Calculated properties

PBEsol gives the (10-10) surface of Po (space group R-3m) (6.9 Å film) a mean distance to the closest neighbouring atom of 3.098 Å, a z_max − z_min of the slab's atomic positions of 5.002 Å and a shortest interatomic distance of 3.067 Å.
GAM gives the (100) surface of Al3B2As5 (space group Imm2) (slab thickness = 7.4 Å) a computed band gap E_g of 0.6 eV.
TASK gives Cd replacing Al (CdAl) in full-Heusler Co2FeAl (sublattice concentration 1/8) a DOS within ~0.4 eV of E_F of 0.484 states/eV per atom, a DOS spin polarization near E_F of -34.80 % and a maximum atom-resolved spin moment of 3.068 Bohr magnetons.
HSE06 gives Hf replacing Zr (Hf_Zr) (site 4 of 4) in Zr4VCN4 (space group Cm) (sublattice concentration 1/12) a DOS within ~0.4 eV of E_F of 0.300 states/eV per atom.
vdW-DF2 predicts that the (100) surface of SrInN (space group P4/nmm) (slab thickness = 5.8 Å) has a conduction band minimum below the vacuum level of 3.2 eV.
HSE06 gives the (010) surface of B3PAsSb (space group Cm) (slab thickness = 6.8 Å) a computed band gap E_g of 1.3 eV.
LDA predicts that the (11-20) surface of IrRhNi2Al4 (space group R-3m) (10.4 Å film) has a DOS within ~0.2 eV of E_F of 0.433 states/eV per atom.
r2SCAN predicts that AlSiP3 (space group Pnma) has an average volume per atom of 18 Å^3/atom. Measurements on it find a volume of 17.61 Å³/atom (diffraction).
HSE06 predicts that Te substituting for S (site 2 of 2) in Cd2Zn2S3Se (space group Fmm2) (1 in 12) (remark: doubtful: it includes the strain energy of another functional's geometry) has a substitutional energy of 0.9 eV.
r2SCAN gives Ir7Zn (space group Fm-3m) (remark: doubtful) a DOS within ~0.4 eV of E_F of 0.748 states/eV per atom.
r2SCAN gives the neutral Pb vacancy (VPb) (site 2 of 2) in Mg2Pb3S5 (space group C2/m) (40-atom supercell, referenced to the pure elements) a ΔE_f of 2.2 eV.
HSE06 gives the neutral P vacancy (VP) (3-fold site) in Ca2Ni3P4 (space group P-4m2) (36 atoms per supercell) a DOS within ~0.4 eV of E_F of 0.363 states/eV per atom.
PBEsol predicts that TaNb5W2 (space group I4/mmm) has a computed band gap E_g of 0.0 eV.
r2SCAN+SOC gives anosovite-type Ta3N5 a computed largest eigenvalue gap in the neighborhood of the Fermi level of 1.610 eV and a computed occupied-unoccupied gap of 1.610 eV.
r2SCAN+rVV10 gives the (11-20) surface of W2MoN3 (space group P-6m2) (slab thickness = 5.7 Å) an electron work function of 4.6 eV.
HSE06 gives the (11-20) surface of CaNiO3 (space group R-3c) (slab thickness = 10.6 Å) (remark: doubtful: it includes the strain energy of another functional's geometry) a γ_surf of 1.0 J/m2.